| formula | space group | case | functional | remark | result | expt. |
|---|---|---|---|---|---|---|
| W3Al2Si4 | C2, no. 5 | - | PET-MAD-S 1.6 (machine-learned potential) | - | shear modulus (Hill average) 168.1 GPa; Young's modulus (Hill average) 394.2 GPa; Poisson's ratio (Hill average) 0.173; longitudinal speed of sound in a polycrystal 6.653 km/s; transverse speed of sound in a polycrystal 4.184 km/s; elastic Debye temperature 571.8 K | - |
| CaCdOSe | P63mc | - | DFT-HSE06 | - | computed smallest direct gap 2.142 eV; hole mass (harmonic mean over directions) 0.421 m_e | - |
| aluminium nitride (AlN) | F-43m, no. 216 | - | mBEEF | - | volume 10.3 Å³/atom | AlN (P63mc): volume = 10.43 Å³/atom (diffraction) |
| Y3Ag2In | P4/mmm, no. 123 | - | PET-OMAD-S (machine-learned potential) | without LO-TO splitting | highest zone-center phonon frequency 151 cm-1 | - |
| MgInIBrCl | Pmmm, no. 47 | - | DFT-HSE06 | - | volume 30.8 Å³/atom | - |
| Ti6PdAs2 | P-62m, no. 189 | - | DFT-HSE06 | - | volume 16.0 Å³/atom | - |
| MgLu2N | P6_3/mmc, no. 194 | at the lattice parameters of MgSc2N | DFT-PBEsol | - | computed band gap 0.00 eV | - |
| La2AsTe | R-3m, no. 166 | -1% equibiaxial strain in (11-20) | DFT-r2SCAN | - | lattice constant c 22.17 Å; density 6.319 g/cm³; mean distance to the nearest neighbour 3.089 Å; shortest distance from As to its first shell of neighbours 3.032 Å; longest distance from As to its first shell of neighbours 3.059 Å; strain normal to the (11-20) plane 0.772 % | - |